- Zn4AgSr5 [P4/mmm], (101) slab, d_slab = 7.5 Å: r²SCAN computed energy band gap 0.00 eV
- PdRu3Zr2Si3 [Amm2], (010) slab, d_slab = 21.7 Å: HSE computed energy band gap 0.00 eV
- PtCo2Fe3 [P-3m1], (10-10) slab, d_slab = 10.5 Å: HSE computed energy band gap 0.00 eV
- Cu2Pd3Ni3Pt4 [I4/mmm]: HSE computed energy band gap 0.00 eV
- hexagonal SnTi3, (10-11) slab, d_slab = 10.3 Å: GGA-PBEsol computed energy band gap 0.00 eV
- W2ZrO8 [C2/m]: GW (G0W0@r2SCAN) computed energy band gap 4.84 eV; vs experiment: W2ZrO8 (P213): optical gap 4.0 eV (at an unstated temperature)
- Rh7Ir2 [P-31m]: HSE computed energy band gap 0.00 eV
- TaMoS2Se2 [P2/m], sheet, 1 layer: N12 computed energy band gap 0.00 eV
- Cu4Ti3Si4 [Immm]: r²SCAN computed energy band gap 0.00 eV
- Pd8BaP2 [C2/m], (001) slab, d_slab = 22.5 Å: HISS computed energy band gap 0.00 eV
- KLiS, (100) film, about 13 Å thick, with Cs for the outermost K: HISS+SOC computed energy band gap 3.48 eV
- Ta2Zr2Mg5 [Immm]: AM05 computed energy band gap 0.00 eV
- AsSeCl [P2_1/m]: HSE06+D3 computed energy band gap 1.54 eV
- Pd3CuGa2 [Ibam], (010) surface, 6.6 Å film: HSE computed energy band gap 0.00 eV
- SnMgSi2O6 [R3], nanosheet, N = 2 layers: r2SCAN+D3(BJ) computed energy band gap 3.06 eV
- Ti3CoRu2Si3 [Amm2]: HSE computed energy band gap 0.00 eV
- Sr4Zn3HgO8 [R-3m]: HSE computed energy band gap 3.86 eV
- RbCl2 [I4/mmm]: HSE computed energy band gap 4.25 eV
- HgZn4S2Te3 [Cm]: HISS+SOC computed energy band gap 1.51 eV
- TaHfVC3 [I4mm], (100) slab, d_slab = 4.7 Å: r²SCAN computed energy band gap 0.00 eV
- Au5Y4La, (110)-oriented slab, thickness: approx. 10 Å: MS0 computed energy band gap 0.00 eV
- Sc4As2PS [Imma]: HSE computed energy band gap 0.00 eV
- Co2ZrMg [Fm-3m], (110) slab, d_slab = 8.6 Å: HSE computed energy band gap 0.00 eV
- Cu2Y2O5 [C2/m], (010) slab, d_slab = 5.8 Å: HSE computed energy band gap 0.54 eV
- Zn3S2Se [Cmc2_1], (110) slab, d_slab = 3.8 Å: HSE computed energy band gap 4.07 eV
- Bi2CaO6 [P-31m]: HISS computed energy band gap 3.59 eV
- VTi2O6 [Pnnm], (100) slab, d_slab = 4.7 Å: r²SCAN computed energy band gap 0.29 eV
- AgP2F12 [P-1]: r²SCAN computed energy band gap 0.00 eV
- Ir3Zr2Mg [P4/mmm], (101) slab, d_slab = 12.4 Å: LDA computed energy band gap 0.00 eV
- Sn2TiIn3O6 [C2/m]: HSE computed energy band gap 0.00 eV
- Au5Hf [Cmmm], (010) slab, d_slab = 12.0 Å: TASK computed energy band gap 0.00 eV
- Ni4S [P-42_1c], (001) slab, d_slab = 10.0 Å: GGA-PBEsol computed energy band gap 0.00 eV